Computed values

NiHf2O5 in P2_1/c / r²SCAN+U / V/N: 12 Å³ per atom
La2HfO5 in P2_1/c / r2SCAN / V/N: 14 Å³ per atom
GaSi2 in P-3m1 / r2SCAN / V/N: 21 Å³ per atom
BeMo2O4 in Fd-3m / r²SCAN+U / V/N: 11 Å³ per atom
Sr4Mg3 in I4/mmm / r2SCAN / V/N: 40 Å³ per atom
orthorhombic Y2TiO5 in Pnma / r2SCAN / V/N: 13 Å³ per atom
Ti2O3 in C2/c / r²SCAN+U / V/N: 11 Å³ per atom; vs measured: Ti2O3 (R-3c): volume = 10.44 Å³/atom (diffraction)
FrNdCdPo2Te in Cmcm / r²SCAN+rVV10 / V/N: 40 Å³ per atom